DFT results

Ca3P3Pt2 in Cmcm by r2SCAN → atomic volume 20.3 Å3/atom
Cl6K2LiTl3 in C2/m by r2SCAN+rVV10 → atomic volume 28.4 Å3/atom
AuCl2CsI2 in P21/c by r2SCAN+rVV10 → atomic volume 40.7 Å3/atom
CrGeAsO in Pmc21 by r2SCAN → atomic volume 16.6 Å3/atom
NaCl-type barium selenide by r2SCAN+rVV10 → atomic volume 36.1 Å3/atom; vs expt.: volume = 35.94 Å³/atom (diffraction)
Cu2FeGeS4 in I-42m by r2SCAN → atomic volume 18.4 Å3/atom; vs expt.: volume = 18.63 Å³/atom (diffraction)
Ba8Ag2Al in Cm by r2SCAN → atomic volume 50.4 Å3/atom
C14H15IO4S in P-1 by r2SCAN+rVV10 → atomic volume 10.2 Å3/atom
MgPd5Au2 in I4/mmm by r2SCAN → atomic volume 15.6 Å3/atom
Rb2BeGeSe4 in Fddd by r2SCAN+rVV10 → atomic volume 29.6 Å3/atom
CsKS in Pnma by r2SCAN+rVV10 → atomic volume 34.0 Å3/atom
As2BeK2Mg in Ibam by r2SCAN → atomic volume 23.9 Å3/atom
Ba6Bi3Sb in P21/c by r2SCAN+rVV10 → atomic volume 49.1 Å3/atom
Ni12VZn3 in P4/mmm by r2SCAN → atomic volume 11.0 Å3/atom
Am2Be2O7Si in P-421m by r2SCAN → atomic volume 11.3 Å3/atom
CuPt2Sc4Zn in R-3m by r2SCAN → atomic volume 17.6 Å3/atom